{"compound": "YbPb₂Cl₆", "space_group": "C2/m, no. 12", "method": "r²SCAN", "atomic volume [Å^3/atom]": 29.0}
{"compound": "Cr₂BeO₇", "space_group": "I4̄, no. 82", "method": "r²SCAN+U", "atomic volume [Å^3/atom]": 21.9}
{"compound": "HgAgNaO₂", "space_group": "I4mm, no. 107", "method": "r²SCAN", "atomic volume [Å^3/atom]": 15.6}
{"compound": "SnCl4", "space_group": "P21/c", "method": "r²SCAN+rVV10", "atomic volume [Å^3/atom]": 29.8}
{"compound": "MgHSO₄F", "space_group": "Cc, no. 9", "method": "r²SCAN+rVV10", "atomic volume [Å^3/atom]": 10.7}
{"compound": "VZrCsF₇", "space_group": "Cmcm, no. 63", "method": "r²SCAN+U", "atomic volume [Å^3/atom]": 15.7}
{"compound": "TiCo₃O₆", "space_group": "R3, no. 146", "method": "r²SCAN+U", "atomic volume [Å^3/atom]": 9.9}
{"compound": "RhYP", "space_group": "Pnma, no. 62", "method": "PBE", "atomic volume [Å^3/atom]": 17.3}
{"compound": "FePbF₅", "space_group": "C2/c, no. 15", "method": "r²SCAN+U", "atomic volume [Å^3/atom]": 16.0}
{"compound": "SnAu₂Gd", "space_group": "Fm3̄m, no. 225", "method": "r²SCAN", "atomic volume [Å^3/atom]": 21.8}
{"compound": "MgCu2-type Al₂Sr", "method": "PBE", "atomic volume [Å^3/atom]": 23.7}
{"compound": "FeTaB", "space_group": "P6̄2m, no. 189", "system": "non-spin-polarized", "method": "PBE", "atomic volume [Å^3/atom]": 10.9}
{"compound": "AuBaSb", "space_group": "P6₃/mmc, no. 194", "method": "r²SCAN", "atomic volume [Å^3/atom]": 31.3, "expt.": "volume 30.23 Å³/atom (diffraction)"}
{"compound": "vulcanite CuTe", "space_group": "Pmmn, no. 59", "method": "r²SCAN", "atomic volume [Å^3/atom]": 24.1, "expt.": "volume 21.37 Å³/atom (diffraction)"}
{"compound": "SiPN", "space_group": "Pm", "method": "HSEsol", "atomic volume [Å^3/atom]": 13.9}
{"compound": "MnLi₂SeS", "space_group": "I2₁2₁2₁, no. 24", "method": "r²SCAN", "atomic volume [Å^3/atom]": 19.8}
{"compound": "NiSO4", "space_group": "Cmcm", "method": "r²SCAN+U", "atomic volume [Å^3/atom]": 10.7, "expt.": "volume 10.68 Å³/atom (diffraction)"}
{"compound": "Lu2C", "space_group": "R-3m", "method": "r²SCAN", "atomic volume [Å^3/atom]": 20.6}
{"compound": "Fe₄F₁₃", "space_group": "Cm, no. 8", "method": "r²SCAN+U", "atomic volume [Å^3/atom]": 13.1}
{"compound": "MnCuAl2", "space_group": "Fm-3m", "system": "no spin", "method": "r²SCAN", "atomic volume [Å^3/atom]": 12.3}
{"compound": "V₈MgO₉", "space_group": "C2/m, no. 12", "method": "r²SCAN", "atomic volume [Å^3/atom]": 9.8}
{"compound": "Mg₂Si", "space_group": "P6₃/mmc, no. 194", "method": "PBE", "atomic volume [Å^3/atom]": 18.9, "expt.": "Mg2Si (Fm-3m): volume 21.34 Å³/atom (diffraction)"}
{"compound": "SbSiTe₃", "space_group": "R3̄, no. 148", "method": "vdW-DF3-opt2", "atomic volume [Å^3/atom]": 31.9}
{"compound": "CsFeI3", "space_group": "P63/mmc", "method": "r²SCAN+rVV10", "atomic volume [Å^3/atom]": 37.9}